Computed values

compound  space group  system  experimental value  theory  remark  result
Sr2Cu  I4/mcm  -  -  DFT-PBEsol  -  bulk elastic modulus 23 GPa
TiW2C2  Immm  -  -  DFT-PBEsol  -  lowest Γ-point phonon frequency excluding acoustic modes (imaginary reported as negative) 159.1 cm-1; λe-ph 0.410; electron mean free path λ (300 K) 6.524 nm
Ca2Zn2GeSn  P-6m2  -  -  DFT-PBEsol  -  volume 22.2 Å^3/atom
RhPtZnGa  Pmmm  -  -  BLYP  -  average DOS within approximately ±0.2 eV of the Fermi level 0.256 states/eV per atom
Ba3As2O8  R-3m  in the unit cell of Ba3Ta2O8  -  DFT-r2SCAN  without LO-TO splitting  highest optical phonon frequency at Γ 820 cm-1
ScPdAuSn  F-43m  -  -  PET-MAD-S 1.6 (machine-learned potential)  -  volume 18.5 Å^3/atom
PdGaO2  R-3m  -  -  DFT (LDA)  -  average DOS within approximately ±0.2 eV of the Fermi level 0.118 states/eV per atom
InGa3P4  Pm  at a pressure of 1.5 GPa  -  r2SCAN+D3(BJ)-ATM  -  volume 21.0 Å^3/atom
AlInTe2  P4/mmm  -  -  PBEsol+D3(BJ)  -  calculated energy gap 0.00 eV
Mg2PtCu  Fm-3m  -  -  EAM (force field)  without LO-TO splitting  highest optical phonon frequency at Γ 293 cm-1
CsKAg2ZrS4  P2  -  -  DFT-r2SCAN  -  lowest Γ-point phonon frequency excluding acoustic modes (imaginary reported as negative) 22.39 cm-1; mean electronic dielectric constant ε∞ 4.300; orientationally averaged refractive index in the long-wavelength limit 2.074
ZrPd2  Fmmm  -  -  DFT (LDA)  -  average DOS within approximately ±0.4 eV of the Fermi level 0.568 states/eV per atom
MgHgO2  R-3m  -  -  DFT-r2SCAN  -  volume 13.3 Å^3/atom
HfSn2S5Se  Cm  -  -  rVV10  -  E_f -0.80 eV atom⁻¹
Ti3Ag  P4/mmm  -  -  WC  -  average DOS within approximately ±0.2 eV of the Fermi level 1.063 states/eV per atom; ⟨vF⟩ 1.929 10⁵ m/s
Pd2PtSn  P4/mmm  -  -  HSE12s  -  average DOS within approximately ±0.4 eV of the Fermi level 0.253 states/eV per atom
Ge2Sn3S7Se3  P3m1  -  -  r2SCAN+D3(BJ)  -  electron effective mass m* 0.54 m0
KBrCl2  P6_3/mmc  -  -  rSCAN  -  volume 39.6 Å^3/atom
Pb4Hg2S3Se3  C2/m  -  -  MACE-MPA-0 (machine-learned potential)  without LO-TO splitting  highest optical phonon frequency at Γ 187 cm-1
YFeOSe2  C2/m  -  -  DFT-PBEsol  -  average DOS within approximately ±0.4 eV of the Fermi level 0.734 states/eV per atom; spin polarization near the Fermi level -66.88 %; isotropic shear modulus μ (Hill approximation) 51.32 GPa; isotropic Young's modulus in the Voigt–Reuss–Hill (VRH) scheme 132.7 GPa; maximum zone-centre vibrational frequency of the computational cell 498.3 cm-1; largest local magnetic moment (spin contribution) 1.421 μB
GeSi2C3  Cm  +2% biaxial strain in the (001) plane  -  DFT-r2SCAN  -  volume 11.7 Å^3/atom
TiTa2Nb3  P4/mmm  on the lattice of TiTa2Mo3  -  DFT-PBEsol  without LO-TO splitting  highest optical phonon frequency at Γ 237 cm-1
CsLiTeBr4Cl2  C2  -  -  DFT-PBEsol  -  isotropic shear modulus μ (Hill approximation) 4.32 GPa; isotropic Young's modulus in the Voigt–Reuss–Hill (VRH) scheme 11.52 GPa; maximum zone-centre vibrational frequency of the computational cell 279.2 cm-1; mixing enthalpy with respect to P312 CsLiTeCl6 and P312 CsLiTeBr6 -0.633 meV atom⁻¹; ν_VRH 0.333; isotropic aggregate VP 2.257 km s⁻¹
PtNiSi  P3m1  +2.4% uniaxial strain along [1-100]  unstrained PtNiSi (P-62m): band gap = 0 eV (metallic, no gap)  HSEsol  -  calculated energy gap 0.00 eV